{"compound": "D023 TiAl₃", "method": "r2SCAN", "N(E) within ~0.2 eV of EF [states/eV per atom]": 0.319, "melting temperature Tm [K]": 1833, "lab value": "TiAl3 (D0_22, I4/mmm): melting point 1400 °C, or 1673 K (incongruent, peritectic to liquid + TiAl)"}
{"compound": "AgBPb", "space_group": "#194", "method": "LAK", "N(E) within ~0.2 eV of EF [states/eV per atom]": 0.169}
{"compound": "PbOsPAs", "space_group": "#156", "method": "r2SCAN", "N(E) within ~0.2 eV of EF [states/eV per atom]": 0.629, "average band velocity magnitude at EF [10⁵ m/s]": 4.580}
{"compound": "Pd₄Pt₂Si₃", "space_group": "#38", "method": "r²SCAN+rVV10", "N(E) within ~0.2 eV of EF [states/eV per atom]": 0.183}
{"compound": "ordered Hf₀.₅Zr₀.₅Mo₂", "space_group": "#216", "method": "r²SCAN+D3(BJ)-ATM+SOC", "N(E) within ~0.2 eV of EF [states/eV per atom]": 0.503}
{"compound": "SrPbNb₂O₆", "space_group": "#123", "method": "LAK", "N(E) within ~0.2 eV of EF [states/eV per atom]": 0.321}
{"compound": "dyscrasite (Ag₃Sb)", "space_group": "#25", "system": "+1.6% uniaxial strain parallel to [100]", "method": "PBEsol", "N(E) within ~0.2 eV of EF [states/eV per atom]": 0.278, "average band velocity magnitude at EF [10⁵ m/s]": 9.225, "E_strained − E_unstrained [meV atom⁻¹]": 1.015, "uniaxial normal stress (compression negative) [GPa]": 0.913}
{"compound": "MnZnO₂", "space_group": "#26", "system": "biaxially strained by -3% in the (001) plane, cell otherwise fixed", "method": "optB88-vdW", "remark": "doubtful", "N(E) within ~0.2 eV of EF [states/eV per atom]": 0.057, "near-EF spin polarization [%]": 74.12}
{"compound": "Li₃Au", "space_group": "#225", "method": "SCAN", "N(E) within ~0.2 eV of EF [states/eV per atom]": 0.298, "average band velocity magnitude at EF [10⁵ m/s]": 7.727}
{"compound": "Hf₄CN₃", "space_group": "#65", "system": "biaxially strained by +1% in the (001) plane, cell otherwise fixed", "method": "r2SCAN", "N(E) within ~0.2 eV of EF [states/eV per atom]": 0.266}
{"compound": "Li2NaGa2", "space_group": "I4/mmm", "method": "SCAN", "N(E) within ~0.2 eV of EF [states/eV per atom]": 0.380}
{"compound": "CdCuSSe", "space_group": "#25", "method": "PBE", "N(E) within ~0.2 eV of EF [states/eV per atom]": 0.758, "average band velocity magnitude at EF [10⁵ m/s]": 2.984, "Voigt–Reuss–Hill shear modulus [GPa]": 10.70, "Young's modulus (Voigt–Reuss–Hill average) [GPa]": 30.22, "νH": 0.413, "longitudinal sound velocity vl (polycrystalline) [km/s]": 3.781}
{"compound": "La₂PtO₄", "space_group": "#139", "method": "PBEsol", "remark": "doubtful", "N(E) within ~0.2 eV of EF [states/eV per atom]": 0.276}
{"compound": "Ge₃S₂Se₄", "space_group": "#164", "method": "SCAN", "N(E) within ~0.2 eV of EF [states/eV per atom]": 0.146}
{"compound": "KInOSe", "space_group": "#25", "system": "+2.4% uniaxial strain parallel to [100]", "method": "PBEsol", "N(E) within ~0.2 eV of EF [states/eV per atom]": 0.125, "E_strained − E_unstrained [meV atom⁻¹]": 3.217, "uniaxial normal stress (compression negative) [GPa]": 1.811}
{"compound": "NiCu3", "space_group": "Cmmm", "system": "at 4.5 GPa", "method": "SCAN", "N(E) within ~0.2 eV of EF [states/eV per atom]": 0.475, "average band velocity magnitude at EF [10⁵ m/s]": 5.846}
{"compound": "khatyrkite (Al₂Cu)", "method": "PBEsol", "N(E) within ~0.2 eV of EF [states/eV per atom]": 0.339, "ħω_p (directional average) [eV]": 8.802, "basal-plane Drude plasma energy ħω_p [eV]": 8.644, "ħω_p,c [eV]": 9.110, "product of resistivity and electron mean free path, averaged over directions [10⁻¹⁶ Ω m²]": 7.477, "(ρλ)_ab [10⁻¹⁶ Ω m²]": 7.898}
{"compound": "LiRhAl₂", "space_group": "#225", "method": "PBE", "N(E) within ~0.2 eV of EF [states/eV per atom]": 0.378, "average band velocity magnitude at EF [10⁵ m/s]": 8.116, "Voigt–Reuss–Hill shear modulus [GPa]": 59.11, "Young's modulus (Voigt–Reuss–Hill average) [GPa]": 152.1, "single-crystal elastic constant C11 [GPa]": 153.3, "single-crystal elastic constant C12 [GPa]": 101.1}
{"compound": "ordered ReS₀.₅Se₀.₅Te", "space_group": "#156", "method": "PBEsol", "N(E) within ~0.2 eV of EF [states/eV per atom]": 0.931}
{"compound": "Sr₃Fe₂O₅", "space_group": "#71", "system": "ε_biax = +1% in the (001) plane", "method": "optB86b-vdW", "N(E) within ~0.2 eV of EF [states/eV per atom]": 0.521, "near-EF spin polarization [%]": -71.41, "largest atomic spin magnetic moment [μ_B]": 2.294, "lab value": "unstrained Sr3Fe2O5 (Immm): ordered moment 2.76 μB (for Fe, 1.4 K, neutron powder diffraction)"}
{"compound": "Li₂AgBi", "space_group": "#225", "system": "in the unit cell of Li₂AgSn", "method": "LDA", "N(E) within ~0.2 eV of EF [states/eV per atom]": 0.271, "average band velocity magnitude at EF [10⁵ m/s]": 8.403}
{"compound": "Hf₂Nb₃N₅", "space_group": "#187", "method": "PW91", "N(E) within ~0.2 eV of EF [states/eV per atom]": 0.346}
{"compound": "rutile WO₂", "space_group": "#136", "method": "r2SCAN", "N(E) within ~0.2 eV of EF [states/eV per atom]": 0.291}
{"compound": "NbWTe4", "space_group": "P-6m2", "system": "-3% uniaxial strain along [11-20], other dimensions held", "method": "rev-vdW-DF2", "N(E) within ~0.2 eV of EF [states/eV per atom]": 0.628, "E_strained − E_unstrained [meV atom⁻¹]": 8.375, "uniaxial normal stress (compression negative) [GPa]": -3.156}
{"compound": "Pd2Ag", "space_group": "Cmcm", "system": "at 8 GPa", "method": "r²SCAN+rVV10", "N(E) within ~0.2 eV of EF [states/eV per atom]": 0.751}
{"compound": "SnHgS₂", "space_group": "#123", "method": "WC", "N(E) within ~0.2 eV of EF [states/eV per atom]": 0.238}
{"compound": "ScGaTe₃", "space_group": "#156", "method": "LDA", "N(E) within ~0.2 eV of EF [states/eV per atom]": 0.325}
{"compound": "TiSnSe4", "system": "sheet", "method": "LDA+SOC", "remark": "doubtful", "N(E) within ~0.2 eV of EF [states/eV per atom]": 0.214}
{"compound": "Ta", "space_group": "Im-3m", "method": "PBE", "N(E) within ~0.2 eV of EF [states/eV per atom]": 1.307, "average band velocity magnitude at EF [10⁵ m/s]": 6.121}
{"compound": "LaFeO3", "space_group": "Pm-3m", "method": "LDA", "N(E) within ~0.2 eV of EF [states/eV per atom]": 0.512, "near-EF spin polarization [%]": -66.43, "largest atomic spin magnetic moment [μ_B]": 2.209, "lab value": "LaFeO3 (Pnma): ordered moment 4 μB (for Fe, 290 K, neutron powder diffraction)"}
{"compound": "HfC", "space_group": "P3m1", "method": "LDA (VWN)", "N(E) within ~0.2 eV of EF [states/eV per atom]": 0.343}
{"compound": "CoI₂", "space_group": "#164", "method": "rev-vdW-DF2", "N(E) within ~0.2 eV of EF [states/eV per atom]": 0.837, "average band velocity magnitude at EF [10⁵ m/s]": 2.427, "near-EF spin polarization [%]": 97.16, "largest atomic spin magnetic moment [μ_B]": 0.910}